Simulation summary

Q: What does PET-OMat-S (machine-learned potential) give for CrFeCoGe (F-43m, cubic)?
A: The longitudinal speed of sound in a polycrystal is 5.170 km/s, the transverse speed of sound in a polycrystal is 2.691 km/s and the elastic Debye temperature is 390.9 K.

Task: estimate the DFT-r2SCAN result for Al3GaTiO8 (Cm, monoclinic) (remark: doubtful).
Answer: hole mass (harmonic mean over directions) 3.807 m_e

Q: What does r2SCAN-L give for Ta6MoRh (Cmmm)?
A: The formation energy is -0.17 eV per atom.

Task: estimate the DFT-r2SCAN result for Na2PbI4 (Cmmm, orthorhombic) (+1.2% biaxial strain in the (001) plane).
Answer: lowest optical phonon at the zone centre (negative if imaginary) 33.74 cm⁻¹, mean electronic relative permittivity 3.915 and long-wavelength refractive index (mean over directions) 1.979

When MgGeN2 (Pna21) is measured, the band gap is 4.28 eV (film, optical transmittance).
Q: What does AK13 give for MgGeN2 (I-42d) (-3.6% biaxial strain in the (110) plane, other dimensions held)?
A: The calculated smallest direct gap is 4.264 eV.

Task: estimate the optB86b-vdW result for TiNbC2 (Pmm2) (on the lattice of WNbC2).
Answer: density of states within about 0.2 eV of the Fermi level 0.852 states/eV per atom and mean Fermi velocity 2.657 10⁵ m/s

Task: estimate the DFT-PBEsol result for SrIr3Ga2 (P6/mmm, hexagonal).
Answer: shear modulus (Hill average) 79.77 GPa, Young's modulus (Hill average) 206.6 GPa, elastic constant C11 258.4 GPa, elastic constant C12 94.52 GPa, elastic constant C13 130.4 GPa and elastic constant C33 298.1 GPa

Task: estimate the vdW-DF2 result for ZrHfGa6 (P4/mmm, tetragonal).
Answer: volume 19.5 Å³ per atom